DFT results

With HSE06 hybrid DFT, we obtain for tetragonal AlCuSi₂As₄ (I4̄, #82) (temperature: 300) a BTE-calculated κ_latt in the direction of easiest heat flow at 300 K (DFT-HSE06) of 30.05 W/(m·K), a κL,avg (300 K, isotopically pure, BTE, HSE06) of 29.36 W/(m·K), a fraction of the scattering of heat-carrying phonons arising from four-phonon (4ph) processes in an HSE06 Boltzmann transport calculation at 300 K of 11.4 %, a phonon mean free path at which the normalized cumulative κL reaches 0.5 (BTE with HSE06, T = 300 K) of 379.3 nm, a BTE-calculated a-axis lattice thermal conductivity κL at T = 300 K at the HSE06 level of 30.05 W/(m·K) and a lattice thermal conductivity along the b axis at 300 K from the Boltzmann transport equation with HSE06 of 30.05 W/(m·K). With HSEsol, we obtain for orthorhombic HgLuCsTe₃ (Cmcm, #63) a high-frequency dielectric constant of 6.58, a lowest zone-centre optical mode frequency of 29 cm^-1 and a highest phonon frequency at Γ with the non-analytical term correction of 162 cm^-1. With r2SCAN meta-GGA, we obtain for orthorhombic Zn₂Pt₂TaZr (Pmmn, #59) a G of 35 GPa and an E of 99 GPa. Measurements on HfF4 (monoclinic, C2/c) find a formation enthalpy of -461.4 kcal/mol (298 K). With optB86b-vdW, we obtain for tetragonal hafnium tetrafluoride (I4/mmm, #139) an E_form of -3.78 eV per atom. With r2SCAN meta-GGA, we obtain for Ba3Ta5O15 (P4/mbm) a reflectance difference between polarizations at 633 nm of 6 points and an a* − b* of 6.0. With r2SCAN meta-GGA, we obtain for monoclinic MoPd₂O₄ (C2/c, #15) a G of 41 GPa and an E of 109 GPa. With r2SCAN meta-GGA, we obtain for tetragonal GaCu₃S₄ (I4̄2m, #121) a reflectance difference between polarizations at 555 nm of 0 points. Experiment gives Ti2AlC (P63/mmc) a shear modulus of 119 GPa (polycrystal, 298 K, resonant ultrasound spectroscopy) and a Young's modulus of 277 GPa (polycrystal, ultrasonic speeds of sound). Calculations on Ti2AlC (P4/nmm) with r2SCAN meta-GGA yield a G of 93 GPa and an E of 231 GPa. With r2SCAN meta-GGA, we obtain for GeSi6Se12S2 (I-4) a compression modulus of 6 GPa. Calculations on orthorhombic Sc₄BaO₆ (Cmcm, #63) with r2SCAN meta-GGA yield a compression modulus of 152 GPa. Calculations on orthorhombic TiLa₂O₅ with HSE06 hybrid DFT yield a BTE-calculated a-axis lattice thermal conductivity κL at T = 300 K at the HSE06 level of 2.43 W/(m·K), a lattice thermal conductivity along the b axis at 300 K from the Boltzmann transport equation with HSE06 of 5.15 W/(m·K), a lattice thermal cond. κ_latt ∥ c (T = 300 K, HSE06, Boltzmann eq.) of 1.95 W/(m·K), a phonon mean free path at which the normalized cumulative κL reaches 0.5 (BTE with HSE06, T = 300 K) of 20.6 nm, a κL,avg (300 K, isotopically pure, BTE, HSE06) of 3.19 W/(m·K) and a fraction of the scattering of heat-carrying phonons arising from four-phonon (4ph) processes in an HSE06 Boltzmann transport calculation at 300 K of 8.7 %. Calculations on orthorhombic Al₃GaLiP₃Se₂ (Cmc2₁, #36) with r2SCANh yield a high-frequency dielectric constant of 6.14, a lowest zone-centre optical mode frequency of 41 cm^-1 and a highest phonon frequency at Γ with the non-analytical term correction of 492 cm^-1. Experiment gives Tl2GeTe3 (orthorhombic) a density of 7.61 g/cm³ (single crystal, calculated from lattice parameters, X-ray). Calculations on orthorhombic Tl₂GeTe₃ (Pnma, #62) with HSEsol yield a calculated smallest direct band-gap energy Eg,dir of 0.85 eV, a density ρ of 7.59 g/cc and an energy above the lowest-energy combination of other phases of -13 meV atom⁻¹. Calculations on trigonal AlBe₂CuO₄ (P3̄m1, #164) (temperature: 300) with HSE06 hybrid DFT yield a lattice thermal cond. κ_latt ∥ c (T = 300 K, HSE06, Boltzmann eq.) of 55.56 W/(m·K). Calculations on NaTl2AgMo9Se11 (P-1) with r2SCAN meta-GGA yield an a-axis lattice thermal conductivity at 300 K (r2SCAN, phonon BTE) of 0.30 W/(m·K), a phonon thermal conductivity along b at 300 K from r²SCAN Boltzmann transport calculations of 0.28 W/(m·K), a κL,c(300 K) from DFT (r2SCAN) + phonon BTE of 0.33 W/(m·K), a phonon mean free path at 50% cumulative lattice thermal conductivity at 300 K (BTE, r2SCAN) of 2.7 nm, a mean κ_lat at 300 K with no phonon–isotope scattering (r2SCAN phonon BTE) of 0.32 W/(m·K) and a 4-phonon to total scattering rate ratio for heat-carrying modes (phonon BTE, r2SCAN, 300 K) of 20.5 %. With HSE06 hybrid DFT, we obtain for Li2CdGeO4 (Pmn21) a calculated smallest direct band-gap energy Eg,dir of 4.36 eV, a density ρ of 4.67 g/cc and an energy above the lowest-energy combination of other phases of -41 meV atom⁻¹. Calculations on monoclinic WVKO₆ (Cc, #9) with r2SCAN meta-GGA yield an atomic volume of 14.7 Å³ per atom. Calculations on a (401̄)-oriented monoclinic Sn₄Sb surface (C2/m, #12) with r2SCAN meta-GGA yield a work function Φ of 4.26 eV. With r2SCAN+U, we obtain for triclinic CuCa₂TeO₆ (P1̄, #2) an atomic volume of 11.9 Å³ per atom. With r2SCAN meta-GGA, we obtain for rhombohedral AlCoO₃ (R3c, #161) (temperature: 300) a κL,c(300 K) from DFT (r2SCAN) + phonon BTE of 68.45 W/(m·K). With the Boltzmann equation for a metal (r2SCAN, scaled by Ziman's formula, with PBEsol's spin-orbit correction), we obtain for trigonal TiHfScN₃ (P3m1, #156) (spin-orbit: if heavy) an electron-phonon resistivity at 77 K in the Ziman approximation of 2.64 μΩ-cm. Calculations on a (112̄)-oriented monoclinic AlCa₂SbO₆ surface (P2₁/c, #14) with r2SCAN meta-GGA yield a surface energy γ of 1.59 J m⁻². Calculations on rhombohedral Fe₃O₈ (R3̄m, #166) with r2SCAN, from the optical spectrum yield a Drude plasma frequency of 1.91 eV. With r2SCAN meta-GGA, we obtain for ZnTi2N3 (C2/m) a density ρ of 5.82 g/cc, an energy above the lowest-energy combination of other phases of 98 meV atom⁻¹, a cohesive energy (E_coh) of 5.47 eV per atom and a total density of states (TDOS) at EF of 0.34 per eV per atom. With r2SCAN, for the best-conducting or the mean polarisation, we obtain for tetragonal GaNi₂Sc₇ (P4₂/nmc, #137) (wavelength: 633, thickness: 10) a ħω_p of the lowest plasmon (most conductive polarisation or polarisation average) of 13.77 eV. Calculations on trigonal Ta₃Hg₂Se₆ (P3m1, #156) with r2SCAN+rVV10 (remark: the magnetic order is undecided) yield a magnetic moment of 0.20 μ_B/atom. With r2SCAN+rVV10, we obtain for a (100)-oriented orthorhombic CdHg₂K₂S₄ surface (Pbcn, #60) a surface energy γ of 0.36 J m⁻². Calculations on Al2S3 (Cc) with DD-RSH-CAM yield an offset of the lowest direct gap above the band gap calculated with DD-RSH-CAM of 0.03 eV. With r2SCAN with the gap of HSE06, with independent particles, we obtain for orthorhombic WInBiO₆ (Pna2₁, #33) a thin-film extinction coefficient (k) at λ = 248 nm of 0.98 and an optical constant n of the film at a wavelength of 248 nm of 2.84. Calculations on cubic TaAg₃Te₄ (P4̄3m, #215) (temperature: 900, bands: hse06, carriers: electrons, doping: 19) with strained cells' stresses (r2SCAN+rVV10) yield a longitudinal modulus used as AMSET input of 36 GPa. Calculations on tetragonal EuLaSbTe (P4/mmm, #123) with r2SCANh (remark: the magnetic order is undecided) yield a maximum local magnetic moment of 6.93 μ_B and a magnetic polarization J of 0.00 T. With r2SCAN meta-GGA, we obtain for tetragonal AuCo₃Fe₈ (P4/mmm, #123) a G of 90 GPa and an E of 232 GPa.